DFT results

Task: estimate the GGA-PBEsol result for L11 PtCu (R-3m).
Answer: elastic-constant Debye temperature T_D 332.6 K
When PtCu (R-3m) is measured, the Debye temperature is 314 K (from the low-temperature heat capacity, on a sample with 50.44 at.% Pt).

Q: What does GGA-PBEsol give for NiCuGa (P3m1)?
A: The elastic-constant Debye temperature T_D is 334.1 K.

Task: estimate the PET-OMAD-S (machine-learned potential) result for LaPdPb2 (P4/mmm).
Answer: elastic-constant Debye temperature T_D 156.9 K

Task: estimate the GGA-PBEsol result for Al3PN2 (P3m1).
Answer: elastic-constant Debye temperature T_D 609.2 K

Q: What does GGA-PBEsol give for SnSi5 (I-4m2)?
A: The elastic-constant Debye temperature T_D is 466.7 K.

Task: estimate the PET-OMAD-S (machine-learned potential) result for cubic TiAl3.
Answer: elastic-constant Debye temperature T_D 546.7 K
In experiments on TiAl3 (I4/mmm), the Debye temperature is 681 K (single crystal, 295 K, from elastic constants, ultrasonic velocities).

Q: What does GGA-PBEsol give for potarite (PdHg) (P4/mmm)?
A: The elastic-constant Debye temperature T_D is 207.8 K.

Task: estimate the PET-OMAD-S (machine-learned potential) result for Sr4SeO3 (Pm-3m).
Answer: elastic-constant Debye temperature T_D 367.1 K

Task: estimate the GGA-PBEsol result for CuPt-ordered In0.5Al0.5P.
Answer: elastic-constant Debye temperature T_D 374.6 K

Task: estimate the GGA-PBEsol result for Li8SO3 (Pm-3m).
Answer: elastic-constant Debye temperature T_D 752.1 K

Q: What does GGA-PBEsol give for ordered NaI0.75Cl0.25 (Pm-3m)?
A: The elastic-constant Debye temperature T_D is 178.8 K.

Q: What does r²SCAN give for fcc Ir (Fm-3m)?
A: The elastic-constant Debye temperature T_D is 448.0 K.
Experiment gives it a Debye temperature of 425 K (fcc, 0 K).

Task: estimate the r²SCAN result for cubic LaH2.
Answer: elastic-constant Debye temperature T_D 358.3 K
In the lab, it shows a Debye temperature of 243 K.

Task: estimate the GGA-PBEsol result for ordered Cs0.25Na0.75Cl (Pm-3m).
Answer: elastic-constant Debye temperature T_D 216.1 K

Q: What does GGA-PBEsol give for Rb2BrF (P4/mmm)?
A: The elastic-constant Debye temperature T_D is 166.6 K.

Q: What does PET-OMAD-S (machine-learned potential) give for Ti (P6/mmm)?
A: The elastic-constant Debye temperature T_D is 426.7 K.
Experiment gives Ti (phase not stated) a Debye temperature of 420 K (low temperature limit).

Q: What does GGA-PBEsol give for WIr2Ag (P4/mmm)?
A: The elastic-constant Debye temperature T_D is 327.1 K.

Task: estimate the r²SCAN result for InCu2Sb (P-6m2).
Answer: elastic-constant Debye temperature T_D 267.7 K

Task: estimate the GGA-PBEsol result for Ag (Fm-3m) (remark: doubtful).
Answer: elastic-constant Debye temperature T_D 238.8 K
As measured, it has a Debye temperature of 225 K (fcc).

Task: estimate the PBEsol+D3(BJ) result for BeCdSSe (P3m1).
Answer: elastic-constant Debye temperature T_D 288.0 K

Q: What does GGA-PBEsol give for ordered Cd0.5Zn0.5Se (P-4m2)?
A: The elastic-constant Debye temperature T_D is 220.6 K.

Q: What does Stillinger-Weber (force field) give for wurtzite CdTe (P63mc)?
A: The elastic-constant Debye temperature T_D is 165.8 K.
In the lab, CdTe (F-43m) shows a Debye temperature of 161 K (calorimetric, low-temperature heat capacity).

Task: estimate the GGA-PBEsol result for InGaPAs (R3m).
Answer: elastic-constant Debye temperature T_D 309.7 K

Task: estimate the GGA-PBE result for TiMo2 (I4/mmm).
Answer: elastic-constant Debye temperature T_D 425.9 K

Q: What does GGA-PBEsol give for TiVCN (P3m1)?
A: The elastic-constant Debye temperature T_D is 829.1 K.

Q: What does GGA-PBEsol give for CaCd (Pm-3m) (on the lattice of SrCd)?
A: The elastic-constant Debye temperature T_D is 197.5 K.

Q: What does GGA-PBEsol give for ordered Ge0.75Si0.25 (P-4m2) (+1.5% biaxial strain in the (001) plane)?
A: The elastic-constant Debye temperature T_D is 393.2 K.

Q: What does GGA-PBEsol give for Al2BSb3 (P3m1)?
A: The elastic-constant Debye temperature T_D is 301.4 K.

Task: estimate the GGA-PBEsol result for WC-type TaC (P-6m2).
Answer: elastic-constant Debye temperature T_D 475.3 K
Experimentally, TaC (Fm-3m) has a Debye temperature of 616 K (calorimetric, per gram-atom of alloy, low-temperature heat capacity).

Q: What does r²SCAN give for WMoC (P3m1)?
A: The elastic-constant Debye temperature T_D is 504.6 K.

Q: What does GGA-PBEsol give for AlVC2 (R-3m)?
A: The elastic-constant Debye temperature T_D is 907.7 K.

Q: What does GGA-PBEsol give for MoTaW2 (P4/mmm)?
A: The elastic-constant Debye temperature T_D is 364.3 K.